DFT results

10H-ZnS (space group P63mc) (+1.6% biaxial strain in the (0001) plane) was studied in r²SCAN, where its volume equals 20 Å³/atom. When unstrained ZnS (10-layer polytype, P63mc) is measured, the volume is 19.76 Å³/atom (diffraction).
Within PBEsol, trigonal Sc₂AlGaP₄ (space group P3m1, #156) is found to have a volume of 23 Å³/atom.
B2 YRh (space group Pm3̄m, #221) was studied in PBEsol, where its volume equals 19 Å³/atom. When YRh (Pm-3m) is measured, the volume is 19.77 Å³/atom (diffraction).
Heusler MnFe2Al (space group Fm-3m) (+1.6% uniaxial strain along [110]) was studied in PBEsol (remark: not the ground state), where its volume equals 11 Å³/atom.
Within r²SCAN+rVV10, Zn2SSe (space group Amm2) is found to have a volume of 20 Å³/atom.
tetragonal HfGeSi₂O₈ (space group I4̄m2, #119) was studied in LAK, where its volume equals 10 Å³/atom.
Within PBEsol, trigonal BaSnCO (space group P3m1, #156) (at 4 GPa) is found to have a volume of 19 Å³/atom.
HgCdSeTe (space group Pmm2) was studied in r²SCAN, where its volume equals 32 Å³/atom.
trigonal Au₃Bi₃In₂Sn (space group P3m1, #156) was studied in PET-OMAD-S (machine-learned potential), where its volume equals 26 Å³/atom.
tetragonal Y₃Si₆N₁₁ (space group P4bm, #100) ((001) in-plane biaxial strain of +1.5%) was studied in PBEsol, where its volume equals 12 Å³/atom.
Pt6InBi (space group P4/mmm) (-0.75% uniaxial strain along [001]) was studied in SevenNet-0 (machine-learned potential), where its volume equals 17 Å³/atom.
tetragonal ordered Sc₀.₅Al₀.₅N (space group P4/mmm, #123) was studied in PBEsol, where its volume equals 10 Å³/atom.